Computed values

* YCo2Ge2 [I4/mmm]: PBEsol+U mean atomic volume 15.2 Å3/atom
* BeZnGe2As4 [No. 121]: optPBE-vdW mean atomic volume 22.2 Å3/atom
* Zn3Se2Te [No. 119], under uniaxial strain of +1% in the [100] direction: Stillinger-Weber (force field) mean atomic volume 24.8 Å3/atom
* Co2N [No. 58]: HSE06 mean atomic volume 8.7 Å3/atom; vs experimental value: volume = 9.52 Å³/atom (diffraction)
* MoNi5Al4 [P4/mmm], +1% biaxial strain in the (001) plane: r²SCAN mean atomic volume 12.0 Å3/atom
* U2Nb [No. 191]: LDA+SOC mean atomic volume 18.2 Å3/atom
* Sc4CoAu2Ga [No. 166]: r²SCAN mean atomic volume 18.2 Å3/atom
* BaSn [No. 194]: r²SCAN mean atomic volume 43.6 Å3/atom; vs experimental value: BaSn (Cmcm): volume = 38.53 Å³/atom (diffraction)